First-principles data

| crystal | symmetry | case | observed | method | calculated band gap [eV] |
|---|---|---|---|---|---|
| lithium orthovanadate | C2/m, #12 | using the Li$_3$NbO$_4$ cell parameters | unstrained Li3VO4 (Pmn21): optical gap = 3.87 eV (single crystal, UV-visible transmission edge) | DD-RSH-CAM | 3.44 |
| Sn$_7$STe$_6$ | C2/m, #12 | using the Pb$_7$STe$_6$ cell parameters | - | DFT-PBEsol | 0.00 |
| MnFe2Al3 | Cmmm | on the lattice of MnFe2Ga3 | - | DFT-r2SCAN | 0.00 |
| PrVO$_3$ | Pm-3m, #221 | - | - | DFT-PBEsol | 0.00 |